Computed values

With r2SCAN, we obtain for MoTi₃CN [#44] an electron-phonon coupling constant λ of 0.393 and an electrons' mean free path at 300 K of 4.336 nm.

With optPBE-vdW, we obtain for Y2C electride [R-3m] (+4.5% shear strain between [11-20] and [1-100]) a density of states within about 0.2 eV of the Fermi level of 0.882 states/eV per atom, a mean Fermi velocity of 2.206 10⁵ m/s, an energy relative to the unstrained cell of 6.820 meV/atom and a shear stress of 2.138 GPa.

With r2SCAN, we obtain for InGa4N5 [Imm2] a lowest optical phonon at the zone centre (negative if imaginary) of 101.5 cm⁻¹, a mean lattice thermal conductivity at 300 K of 80.82 W/(m K) and a mean lattice thermal conductivity at 300 K with a single isotope of each element of 92.12 W/(m K). As measured, InGa4N5 (alloy, P63mc) has a thermal conductivity of 4.7 W/(m K) (film, doped, 125 nm, along c, 295 K, time-domain thermoreflectance).

Calculations on Al4Si4TeS3 [Pm] with r²SCAN+rVV10 yield a mean distance from Te to its 3 nearest neighbours of 2.622 Å and a mean distance from S to its 3 nearest neighbours of 2.352 Å.

With PBEsol, we obtain for NiY [#63] a theoretical band gap of 0.0 eV.

With PET-MAD-S 1.6+D3(BJ) (machine-learned potential), we obtain for Li2LaBiSe2S2 [P2/m] a volume of 23 Å³/atom.

With MS0, we obtain for ordered BaS₀.₅Se₀.₅ [#166] a volume of 35 Å³/atom.

With r2SCAN, we obtain for Ag2CO3 [P21/m] (at 8 GPa) a theoretical smallest direct gap of 1.621 eV.

Calculations on Be₂CdS₃ [#119] with PET-OMAD-S (machine-learned potential) yield a shear modulus (Hill average) of 38.17 GPa, a Young's modulus (Hill average) of 98.67 GPa, an elastic constant C11 of 135.2 GPa, an elastic constant C12 of 31.26 GPa, an elastic constant C13 of 62.90 GPa and an elastic constant C33 of 134.6 GPa.

Calculations on Ti4N3 [Cmmm] (-0.75% uniaxial strain along [010]) with HSEsol yield a theoretical band gap of 0.0 eV.

Calculations on In₃BN₃P [#156] (+2% biaxial strain in (112̄0), no Poisson relaxation) with N12 yield an energy relative to the unstrained cell of 11.25 meV/atom and a mean in-plane stress, positive in tension of 6.204 GPa.

Calculations on Li2PbBr4 [C2/m] with PET-MAD-S 1.6 (machine-learned potential) yield a lowest optical phonon at the zone centre (negative if imaginary) of 36.01 cm⁻¹.